Simulation summary

1. TaMn₂Ga intermetallic [P4/mmm]: GGA-PBEsol volume per atom 13 Å^3/atom
2. Nb₁₁Mo intermetallic [Cmmm]: PET-OMat-S (machine-learned potential) (remark: without LO-TO splitting) highest-frequency Γ mode without LO–TO splitting 227 cm⁻¹
3. MoNb2Se3Te3 [P3m1]: HSE D(E) averaged from about 0.2 eV below to about 0.2 eV above E_F 0.412 states/eV per atom
4. IrIn₄ intermetallic [Im3̄m]: PET-OMat-S (machine-learned potential) aggregate compressional wave velocity V_P 3.488 km s⁻¹, shear sound speed (polycrystalline) 1.858 km s⁻¹, elastic-constant Debye temperature T_D 211.1 K
5. LuSc2InN4 [P2/m]: MACE-MPA-0 (machine-learned potential) (remark: without LO-TO splitting) highest-frequency Γ mode without LO–TO splitting 596 cm⁻¹
6. Sc₄Au₃Cu intermetallic [P4/mmm]: MACE-MPA-0 (machine-learned potential) lowest zone-center optical phonon frequency (negative if imaginary) 43.93 cm⁻¹
7. manganese iron magnesium nitride (MnFe₂MgN) [P4/mmm], +2% (001) biaxial strain: LDA magnetic moment 0.7 μB per atom
8. Co5AlCu [I4mm], on the lattice of Co5NiCu: HSE D(E) averaged from about 0.2 eV below to about 0.2 eV above E_F 0.317 states/eV per atom, spin polarisation near the Fermi level -38.24 %, highest spin magnetic moment among all atomic sites 1.984 μB
9. Ga₄YLaCa₂Si₄ [C2/m], keeping the Ca₂LaYAl₄Si₄ lattice: WC D(E) averaged from about 0.4 eV below to about 0.4 eV above E_F 0.401 states/eV per atom
10. C₃₀H₁₈ [P2₁/c], under 6 GPa: PET-OMAD-S+D3(BJ) (machine-learned potential) volume per atom 7 Å^3/atom [lab value: C30H18 (P21/c) at ambient pressure: volume 9.30 Å³/atom (100 K, diffraction)]
11. iron iridium cobalt silicide (Fe₄IrCoSi₂) [P4̄m2]: BLYP (remark: doubtful: it includes the strain energy of another functional's geometry) E_form -0.2 eV per atom
12. chromium(III) oxychloride, two-dimensional crystal, uniaxial ΔL/L_0 = +0.5% along the in-plane direction orthogonal to a shortest lattice vector: GGA-PBEsol electron affinity χ 4.9 eV